Task: estimate the HSE06 hybrid DFT result for sodium incorporated on the lithium sublattice in LiCu3TiTe4 in P-43m (substituted fraction x = 1/4).
Answer: calculated widest gap near the Fermi level 1.827 eV and calculated gap between filled and empty levels 1.827 eV
Experiment gives undoped LiCu3TiTe4 (P-43m) a band gap of 1.34 eV (powder, diffuse reflectance).